First-principles data

Compound	Symmetry	Case	Theory	Remark	Result	experiment
SnMg7Y2	No. 123	-	r²SCAN	-	formation energy -0.14 eV per atom	-
double perovskite Ca3TeO6	-	(011) slab	r²SCAN	-	surface energy σ 1.26 J m⁻²	-
MoScBaNaO6	No. 216	-	r²SCAN	-	formation energy -2.83 eV per atom	-
Al2CuLiTe4	No. 82	-	r2SCAN+rVV10	-	formation energy -0.60 eV per atom	-
Sn2SiSe4	No. 19	Sb at the Se position	r2SCAN+rVV10, against HSE06's band edges	-	donor level below the CBM 1.33 eV; Sb acceptor level above the valence band maximum 0.78 eV; distance of the deepest charge transition level from the closer band edge 0.78 eV	-
SnCr3C6SbTe2	No. 156	-	r²SCAN	-	volume 18.7 Å³ per atom	-
AuLiO2	No. 131	-	the study of doping limits (r2SCAN, against HSE06's band edges)	-	p-type dopability limit above the valence band edge 0.36 eV; upper limit of the Fermi level under n-type doping, measured down from the CBM -0.15 eV; lower of the two doping limits, each measured into the gap from its band edge -0.15 eV	-
TlGa5O6H6F12	No. 2	-	HSE06	-	theoretical Eg 4.45 eV	-
Zr2SiAs3	No. 115	-	r2SCAN+rVV10	-	density ρ 6.55 g cm⁻³; cohesive energy (E_coh) 5.26 eV per atom; N(EF) 0.256 per eV per atom	-
bixbyite-type Al2O3	-	-	BEEF-vdW	-	density ρ 3.73 g cm⁻³; energy above the convex hull of competing phases 35 meV atom⁻¹	Al2O3 (phase not stated): density 3.95 g/cm³
Cu6Te3S	R3c	-	r2SCAN+rVV10	-	density ρ 7.13 g cm⁻³; energy above the convex hull of competing phases 57 meV atom⁻¹; cohesive energy (E_coh) 3.60 eV per atom; N(EF) 0.32 per eV per atom	-
NbAcO4	No. 88	-	r²SCAN	-	net magnetization 0.00 Bohr magnetons per atom	-
La3Sb2Se3	No. 139	(001) slab	r²SCAN	-	ΔE_ads of undissociated H2 at the r²SCAN level -0.07 eV	-
Sn2RhY3	No. 62	-	r²SCAN	the magnetic order is undecided	largest local moment 0.04 μB; magnetization 0.02 T; magnitude of the spin polarisation P at the Fermi energy 35 %; energy of the lowest non-ferromagnetic order relative to the ferromagnetic state 2 meV per magnetic atom	-
RhPt7O15Cl	No. 146	-	B3LYP	-	density ρ 11.45 g cm⁻³; energy above the convex hull of competing phases 203 meV atom⁻¹	-
ordered Rb0.5Na0.25Li0.25SrI3	No. 12	-	r2SCAN+rVV10	-	density ρ 3.75 g cm⁻³; energy above the convex hull of competing phases 43 meV atom⁻¹; cohesive energy (E_coh) 3.25 eV per atom	-
RbKLiAlAs2	C2/m	-	HSE06+D3	-	volume 23.9 Å³ per atom	-
Zr2ScN2Te	No. 194	-	r²SCAN	-	modulus of rigidity 86 GPa; Young's modulus 220 GPa	-
Th2Ca2AsSe3	No. 139	-	r2SCAN+rVV10	-	modulus of rigidity 44 GPa; Young's modulus 111 GPa	-
HfAs2	No. 129	-	r²SCAN	-	formation energy -0.83 eV per atom	-
TiSr2BaO5	No. 140	no spin	r²SCAN	-	density ρ 5.12 g cm⁻³; cohesive energy (E_coh) 5.95 eV per atom	-
Ge7Nb3N12	P63/mcm	-	r²SCAN	-	Wulff area fraction of the main facet family 87 %; elongation of the equilibrium crystal shape 1	-
ordered Ba0.5Sr0.5TaO2N	No. 51	-	HSE06	-	theoretical Eg (direct) 1.63 eV; theoretical Eg (with SOC) 1.52 eV	Ba0.5Sr0.5TaO2N (alloy, Pm-3m): band gap 1.95 eV (diffuse reflectance)
Mg10Y2LiSi	No. 129	-	r²SCAN	the magnetic order is undecided	largest local moment 0.15 μB; magnetization 0.02 T; magnitude of the spin polarisation P at the Fermi energy 3 %	-
Ti5KO4Te2	No. 123	-	r²SCAN	-	net magnetization 0.00 Bohr magnetons per atom	-
TaY5N6	No. 12	-	PBEsol	-	density ρ 7.36 g cm⁻³; energy above the convex hull of competing phases 3 meV atom⁻¹; N(EF) 0.19 per eV per atom	-
SnPb3Te4	No. 221	-	r2SCAN+rVV10	-	net magnetization 0.00 Bohr magnetons per atom	-
Rh2BiO3F3	No. 157	-	r2SCAN+rVV10	-	volume 13.4 Å³ per atom	-
La2LiSbO6	No. 14	-	derived from HSE06, and from the study of self-trapping (r2SCAN, with the carrier's self-interaction removed)	-	theoretical band gap Eg less the depth of the STH state 4.05 eV	-
MgNi2P2	I4/mmm	-	r²SCAN	-	modulus of rigidity 45 GPa; Young's modulus 123 GPa	-
Sr3LaAl8	Pmm2	-	r²SCAN	-	formation energy -0.33 eV per atom	-
B2TeO6	No. 2	-	r2SCAN+D4	-	frequency of the most intense infrared-active mode 1254 cm^-1; integrated molar absorption coefficient of the strongest IR line 3079 km/mol per formula unit; volume-normalized sum of all IR mode intensities 87.50 km/mol per Å³; strongest IR peak intensity normalized to the sum of all IR intensities 37 %; frequency of the highest optical mode at q = 0 neglecting LO–TO splitting 1254 cm^-1	-